Crystal	Space group	Case	Functional	Volume [Å³ per atom]	lab value
ordered Sc0.6Ga0.4N	I4/mmm	-	r2SCAN	10.7	-
InGaScAlO6	Cm	+3% uniaxial strain along [010]	PET-OMat-S (machine-learned potential)	11.9	-
ordered Ga0.4Al0.6Sb	Cm	-3% biaxial strain in the (001) plane	PBE	29.0	-
breithauptite (nickel antimonide)	P63/mmc	-	LDA	16.5	volume = 17.22 Å³/atom (diffraction)
SrPbF4	P4/nmm	-	PET-MAD-S 1.6+D3(BJ) (machine-learned potential)	16.0	-
Ti3Ta5C4	P3m1	-	r2SCAN	13.4	-
bismuth phosphate	Cmcm	+0.75% biaxial strain in the (010) plane	PET-OMat-S (machine-learned potential)	14.0	unstrained BiPO4 (P21/m): volume = 13.44 Å³/atom (diffraction)
BaSrCd4As4	P-3m1	at 2 GPa	PBE	26.3	-
WMo2VTe8	Pmm2	-	LDA	23.3	-
low cristobalite (silica)	-	-1% uniaxial strain along [001]	PBEsol	14.7	unstrained SiO2 (P41212): volume = 14.27 Å³/atom (diffraction)
ZrTaNbSi6	P2	-	r2SCAN	15.1	-
hafnium nitride	P63/mmc	-	PET-OMAD-S (machine-learned potential)	11.3	HfN (Fm-3m): volume = 11.53 Å³/atom (diffraction)